With DFT-PBEsol, we obtain for rock-salt TaC (Fm-3m) (-1.5% uniaxial strain along [001]) (remark: without LO-TO splitting) a highest zone-center phonon of 615 cm⁻¹.
With MACE-MPA-0 (machine-learned potential), we obtain for TiNiSi4 (Amm2) (remark: without LO-TO splitting) a highest zone-center phonon of 345 cm⁻¹.
Calculations on lanthanum silver oxysulfide (P4/nmm) with AM05 (remark: without LO-TO splitting) yield a highest zone-center phonon of 459 cm⁻¹.
Calculations on Ca3Ti2SnO9 (P4/mmm) with MACE-MPA-0 (machine-learned potential) (remark: without LO-TO splitting) yield a highest zone-center phonon of 821 cm⁻¹.
With MACE-MPA-0 (machine-learned potential), we obtain for SrAl2ZrO6 (P-3m1) (remark: without LO-TO splitting) a highest zone-center phonon of 915 cm⁻¹.
With PET-OMat-S (machine-learned potential), we obtain for CdPb4S5 (P-6m2) (remark: without LO-TO splitting) a highest zone-center phonon of 263 cm⁻¹.
With DFT-PBE, we obtain for In3GaSbP3 (R3m) (remark: without LO-TO splitting) a highest zone-center phonon of 295 cm⁻¹.
Calculations on AgCuHgI4 (P222) (+2.4% biaxial strain in the (100) plane, other dimensions held) with SevenNet-l3i5 (machine-learned potential) (remark: without LO-TO splitting) yield a highest zone-center phonon of 128 cm⁻¹.
Calculations on niobium dioxide (P4_2/mnm) (same cell size and shape as RuO2) with MACE-MPA-0 (machine-learned potential) (remark: without LO-TO splitting) yield a highest zone-center phonon of 749 cm⁻¹.
Calculations on Cu6AlGa (Pmm2) with PET-OMAD-S (machine-learned potential) (remark: without LO-TO splitting) yield a highest zone-center phonon of 296 cm⁻¹.
With DFT-PBE, we obtain for ordered Ta0.5Nb0.5P (Imm2) (remark: without LO-TO splitting) a highest zone-center phonon of 391 cm⁻¹.
With DFT-PBEsol, we obtain for GeTi3O8 (P312) (-4.5% uniaxial strain along [0001]) (remark: without LO-TO splitting) a highest zone-center phonon of 1052 cm⁻¹.
With DFT-PBE, we obtain for FeCo2Pt (Fm-3m) (remark: without LO-TO splitting) a highest zone-center phonon of 193 cm⁻¹.
With PET-OMat-S (machine-learned potential), we obtain for ordered Hg0.5Zn0.5Te (P-4m2) (ε_[001] = -3%, uniaxial) (remark: without LO-TO splitting) a highest zone-center phonon of 158 cm⁻¹.
As measured, unstrained KNbO3 (cubic, Pm-3m) has a highest zone-centre phonon of 815 cm⁻¹ (1180 K, LO3 mode, IR reflectance). With PET-OMAD-S (machine-learned potential), we obtain for cubic potassium niobium oxide (under biaxial strain of +1.5% in the (001) plane) (remark: without LO-TO splitting) a highest zone-center phonon of 472 cm⁻¹.
Calculations on Al4TeSeS2 (P3m1) (under biaxial strain of +1.5% in the (0001) plane) with PBE+D3 (remark: without LO-TO splitting) yield a highest zone-center phonon of 459 cm⁻¹.
Calculations on L12 PdAu3 (Pm-3m) (ε_[001] = -3%, uniaxial) with PET-OMat-S (machine-learned potential) (remark: without LO-TO splitting) yield a highest zone-center phonon of 161 cm⁻¹.
With DFT-PBEsol, we obtain for Ca4BiAs (I4mm) (at 2 GPa) (remark: without LO-TO splitting) a highest zone-center phonon of 236 cm⁻¹.
Calculations on O3-type sodium chromium disulfide ((0001) biaxial strain, ε∥ = -3%, ε⊥ = 0) with MACE-MPA-0 (machine-learned potential) (remark: without LO-TO splitting) yield a highest zone-center phonon of 318 cm⁻¹.
When Si (P63/mmc) is measured, the highest zone-centre phonon is 516 cm⁻¹ (4-layer polytype, powder, Raman at room temperature). Calculations on hexagonal diamond silicon (P6_3/mmc) with DFT-PBEsol (remark: without LO-TO splitting) yield a highest zone-center phonon of 504 cm⁻¹.
With DFT-PBE, we obtain for Pb7S4Se3 (R-3m) (remark: without LO-TO splitting) a highest zone-center phonon of 218 cm⁻¹.
Experiment gives Si0.5Ge0.5 (diamond-type random alloy, Fd-3m) a highest zone-centre phonon of 490 cm⁻¹ (film, 300 K, Raman scattering). With Tersoff (force field), we obtain for ordered Si0.5Ge0.5 (P-6m2) (ε_[11-20] = -1.6%, uniaxial) (remark: without LO-TO splitting) a highest zone-center phonon of 518 cm⁻¹.
With DFT (LDA), we obtain for GeSSe (P3m1) (remark: without LO-TO splitting) a highest zone-center phonon of 346 cm⁻¹.
Calculations on HfZrGeO6 (P3m1) with CHGNet 0.3.0 (machine-learned potential) (remark: without LO-TO splitting) yield a highest zone-center phonon of 606 cm⁻¹.